Simulation summary

hexagonal perovskite BaVS₃ by LDA (remark: doubtful: it includes the strain energy of another functional's geometry) → formation energy -1.68 eV/atom
B3 ZnO by r2SCAN+rVV10 → volume 11.7 Å³/atom [experimental value: ZnO (P63mc): volume = 11.80 Å³/atom (diffraction)]